With HSE06, we obtain for SnC2N2Se2 (space group P-1) (on the lattice of SnC2N2S2) a calculated minimum direct energy gap of 2.856 eV.
Calculations on moissanite-6H (SiC) (-0.5% biaxial strain parallel to (10-10)) with HSE06 yield a calculated minimum direct energy gap of 4.139 eV. Measurements on unstrained SiC (3C, F-43m) find a smallest direct gap of 5.8 eV (X5v-X1c critical point transition, assigned with band calculation, reflectivity).
Calculations on Al3InAsSb3 (space group Cm, No. 8) (under an applied pressure of 1 GPa) with PBE0-1/3 yield a calculated minimum direct energy gap of 2.114 eV.
With mTASK, we obtain for CaAl2TiO6 (space group R-3) a calculated minimum direct energy gap of 4.610 eV.
Calculations on beta-PbO (-0.5% biaxial strain parallel to (100)) with HSE12 yield a calculated minimum direct energy gap of 3.559 eV. Experimentally, unstrained PbO (P4/nmm) has a smallest direct gap of 2.84 eV (300 K, optical absorption).
With WC, we obtain for Ga2In2PAs3 (space group P3m1, No. 156) (under an applied pressure of 6 GPa) (remark: doubtful: the gap is so narrow that the bands may be crossed or inverted) a calculated minimum direct energy gap of 0.027 eV.
Calculations on Al5GaP5As (space group Cm, No. 8) (under an applied pressure of 2 GPa) with HSE06 yield a calculated minimum direct energy gap of 2.519 eV.
Calculations on AuKCsAs (space group Ama2, No. 40) (constrained to the RbKAuAs lattice) with HSE06 yield a calculated minimum direct energy gap of 1.682 eV.
With r2SCAN0, we obtain for Si7C (space group I-42m, No. 121) a calculated minimum direct energy gap of 1.732 eV.
With HSE06, we obtain for Si3GeC6 (space group Cm, No. 8) (-1.5% biaxial strain parallel to (100)) a calculated minimum direct energy gap of 2.051 eV, an E_strained − E_unstrained of 7.558 meV/atom and an average of the two in-plane principal stresses (tension taken as positive) of -8.263 GPa.
Calculations on InCdPSe (space group R3m, No. 160) with HSE06 yield a calculated minimum direct energy gap of 1.341 eV and a m_h* (harmonic average over directions) of 0.206 m0.
With mBEEF, we obtain for Mg2SSe (space group P-4m2, No. 115) a calculated minimum direct energy gap of 3.952 eV.
With GW (G0W0 from HSE06), we obtain for Nb2SrBa3O9 (space group P-3m1, No. 164) ([11-20] axis strained by +3%, remaining dimensions unchanged) a calculated minimum direct energy gap of 4.971 eV.
With r2SCAN+D3(BJ)-ATM+SOC, we obtain for In2TeS4 (space group C2/m, No. 12) a calculated minimum direct energy gap of 1.444 eV.
Calculations on SrGeSb2O8 (space group C2/m, No. 12) with HSE06 yield a calculated minimum direct energy gap of 3.714 eV, an arithmetic mean of the Voigt and Reuss shear moduli of 35.26 GPa, an E_Hill of 86.43 GPa, a ν (Hill average) of 0.226, an aggregate compressional wave velocity V_P of 4.437 km/s and a transverse sound velocity v_t of the polycrystalline aggregate of 2.641 km/s.
Calculations on GaZnCuSe3 (space group Cm, No. 8) with MS2 yield a calculated minimum direct energy gap of 0.297 eV.
With mTASK, we obtain for HgLi2Br4 (space group I-42m, No. 121) (under an applied pressure of 1.5 GPa) a calculated minimum direct energy gap of 3.697 eV.
Calculations on Sr2TaNO3 (space group Cmcm) (-3.6% biaxial strain in the (010) plane, other dimensions held) with HSE03 yield a calculated minimum direct energy gap of 1.685 eV.
With r2SCAN50, we obtain for NbScMg2O6 (space group R3, No. 146) a calculated minimum direct energy gap of 9.033 eV.
With HSE06, we obtain for PtZrS3Se (space group Cm, No. 8) a calculated minimum direct energy gap of 1.319 eV.
With HSE06, we obtain for Ta2O5 (space group Cmmm, No. 65) (input structure in space group P2/m) a calculated minimum direct energy gap of 4.288 eV and a relative energy vs. the Cmmm polymorph of 0.00 meV/atom. In experiments on Ta2O5 (Amm2), the band gap is 4.0 eV (powder, diffuse reflectance).
Calculations on SnSi2 (space group Imm2, No. 44) with PBEsol yield a calculated minimum direct energy gap of 0.576 eV.
With HSE06, we obtain for HgSb2S4 (space group C2/m) a calculated minimum direct energy gap of 2.108 eV.
Calculations on AlScN2 (space group P-4m2, No. 115) (-2% biaxial strain parallel to (001)) with LC-ωPBE yield a calculated minimum direct energy gap of 9.572 eV.
With r2SCAN0, we obtain for AlInZnSe3Te (space group P1, No. 1) a calculated minimum direct energy gap of 3.039 eV.
Calculations on dehydroxylated pyrophyllite (Al2Si4O11) (space group P-1) with evGW0@r2SCAN yield a calculated minimum direct energy gap of 7.829 eV.
Calculations on KPH2 (space group Imm2, No. 44) with HSE06 yield a calculated minimum direct energy gap of 3.039 eV.
Calculations on tetradymite-type Sb2SeTe2 (+4.5% shear, axes [1-100] and [0001]) with sX-LDA (remark: doubtful: the gap is so narrow that the bands may be crossed or inverted) yield a calculated minimum direct energy gap of 0.043 eV. When unstrained Sb2SeTe2 (R-3m) is measured, the band gap is 0.34 eV (296 K, optical transmission).
Calculations on RhMnTiGe (space group F-43m, No. 216) (+0.8% biaxial strain parallel to (001)) with HISS yield a calculated minimum direct energy gap of 2.018 eV, an E_strained − E_unstrained of 2.286 meV/atom and an average of the two in-plane principal stresses (tension taken as positive) of 3.506 GPa.
Calculations on HgNa2SiS4 (space group I-42m, No. 121) with MS2 yield a calculated minimum direct energy gap of 2.174 eV.
Calculations on Al2GaN3 (space group P4/nmm, No. 129) (-1.2% biaxial strain parallel to (110)) with LAK yield a calculated minimum direct energy gap of 3.446 eV. When Al2GaN3 (alloy, P63mc) is measured, the band gap is 4.87 eV (film, optical transmittance and reflectance).
With HSE06, we obtain for RbHI2 (space group C2/c, No. 15) a calculated minimum direct energy gap of 5.058 eV.